1. 33R-carborundum, at p = 8 GPa: PET-OMAD-S (machine-learned potential) V/N 10.0 Å³/atom; vs measured: SiC (P3m1) at ambient pressure: volume = 10.34 Å³/atom (diffraction)
2. B4N3P (#38): DFT-LDA V/N 7.1 Å³/atom
3. HgCrF6 (#148): MACE-MPA-0 (machine-learned potential) V/N 15.3 Å³/atom; vs measured: volume = 13.54 Å³/atom (diffraction)
4. Ba3Hf2Se7 (I4/mmm): DFT (PBEsol) V/N 29.0 Å³/atom
5. C7H13Cl2N (P212121), at 1 GPa: PET-OMAD-S+D3(BJ) (machine-learned potential) V/N 8.2 Å³/atom; vs measured: C7H13Cl2N (P212121) at ambient pressure: volume = 9.96 Å³/atom (293 K, diffraction)
6. In5PAs4 (#44), +1.5% equibiaxial strain in (100): DFT (r2SCAN) V/N 28.5 Å³/atom
7. Ba3Sc2Cu2O5S2 (#139), -0.5% equibiaxial strain in (110): DFT (r2SCAN) V/N 16.6 Å³/atom
8. Hg3Al2Se6 (R3): MACE-MPA-0 (machine-learned potential) V/N 29.0 Å³/atom
9. Mo4Te7Se (#8): r2SCAN+rVV10 V/N 25.2 Å³/atom
10. Ti3Mo5 (P4/mmm): EAM (force field) V/N 16.2 Å³/atom
11. NaCuCoTeSe (#156): PET-OMat-S (machine-learned potential) V/N 21.6 Å³/atom
12. NbRuCoIr (F-43m): PET-OMat-S (machine-learned potential) V/N 14.5 Å³/atom
13. Mn2Ni3Ge (#194): hybrid DFT (HSE06) V/N 13.0 Å³/atom
14. PdPtNi4B2 (Amm2), -0.8% biaxial strain in the (001) plane: PET-OMat-S (machine-learned potential) V/N 10.5 Å³/atom
15. CH4P2S (#18), at p = 0.5 GPa: HSE06+D3 V/N 15.6 Å³/atom
16. Sc4AsTeSe3 (#1), P1 ordered phase: DFT (PBEsol) V/N 22.5 Å³/atom